{"formula": "cubic strontium titanium oxide", "xc": "DFT (PBE)", "average volume per atom [Å³/atom]": 12.3, "experiment": "volume 11.91 Å³/atom (diffraction)"}
{"formula": "FeNiB2", "sg": "#31", "xc": "DFT (PBE)", "average volume per atom [Å³/atom]": 7.9}
{"formula": "YGaSc4N6", "sg": "#10", "case": "superlattice, 1/1 stacking", "xc": "MACE-MPA-0 (machine-learned potential)", "average volume per atom [Å³/atom]": 11.8}
{"formula": "MnPtTeSe", "sg": "#28", "case": "superlattice, 2/2 stacking", "xc": "DFT (PBEsol)", "average volume per atom [Å³/atom]": 19.2}
{"formula": "TiZrSi", "sg": "#63", "xc": "PET-OMAD-S (machine-learned potential)", "average volume per atom [Å³/atom]": 17.4}
{"formula": "SnMgSi2N4", "sg": "Cm", "xc": "DFT (PBEsol)", "average volume per atom [Å³/atom]": 11.9}
{"formula": "WMoSe2Te2", "sg": "#156", "xc": "PBE+D3(BJ)", "average volume per atom [Å³/atom]": 21.9}
{"formula": "CdAg", "sg": "P-6m2", "case": "1 + 1 superlattice", "xc": "DFT (PBE)", "average volume per atom [Å³/atom]": 19.6, "experiment": "CdAg (Pm-3m): volume 18.46 Å³/atom (diffraction)"}